| Formula | Space group | System | Functional | Remark | Result | measured |
|---|---|---|---|---|---|---|
| NiAs-type magnesium telluride | P63/mmc | - | GW (G₀W₀@LDA) | - | calculated lowest direct bandgap 2.547 eV | MgTe (zincblende, F-43m): band gap = 3.4 eV (direct, low temperature) |
| ordered Hf0.5Zr0.5Se2 | I-4m2 | - | r2SCAN | - | G_Hill 30.79 GPa; Hill-averaged Young's modulus 75.77 GPa; C11 175.9 GPa; C12 33.15 GPa; C13 17.81 GPa | - |
| NiFeB | Cm | - | PBE | - | unit cell dimension a 7.176 Å; length of lattice vector b 4.230 Å; lattice constant c 7.084 Å; crystallographic density Dx 7.744 g/cc; avg. NN distance rNN 2.117 Å; interaxial angle β in the conventional cell 90.23 degrees | - |
| iron(II) sulfide (FeS) | - | two-dimensional crystal | PBEsol | - | unit cell dimension a 3.554 Å; avg. NN distance rNN 2.156 Å; height difference Δz between the highest and lowest atoms 2.442 Å; shortest S nearest-neighbour distance 2.156 Å; longest S bond length in the first coordination shell 2.156 Å | - |
| Cd5ZnS6 | P3m1 | +1% biaxial strain in the (0001) plane | PBE | - | elastic strain energy 1.354 meV/atom; direction-averaged in-plane stress σip (positive for tension) 0.863 GPa | - |
| SmSbTe | P4/nmm | +0.75% shear strain between [110] and [001] | HSE06 | doubtful: the run may have ended in a false, metastable or unconverged electronic or spin state | magnetic moment per atom 1.68 μB/atom | - |
| potassium lutetium tetrafluoride (KLuF4) | R-3m | - | PBE | - | electron effective mass m* 0.54 m_e | - |
| LiNbO3-type zinc metagermanate | R3c | +2% biaxial strain in the (10-10) plane | GLLB-SC | - | electron effective mass m* 0.24 m_e | - |
| hexagonal zinc sulfide | - | - | rev-vdW-DF2 | - | atomic volume 20.1 Å³ per atom | volume = 19.81 Å³/atom (diffraction) |
| Pb4AuNi | I422 | - | MACE-MPA-0 (machine-learned potential) | - | G_Hill 14.02 GPa; Hill-averaged Young's modulus 38.96 GPa; C11 79.60 GPa; C12 50.80 GPa; C13 47.77 GPa; C33 79.15 GPa | - |
| Mg3HgS2Se2 | Cmm2 | - | LDA (VWN) | - | electron effective mass m* 0.16 m_e | - |
| ReTaS4 | P-6m2 | at 6 GPa | rev-vdW-DF2 | - | atomic volume 16.8 Å³ per atom | - |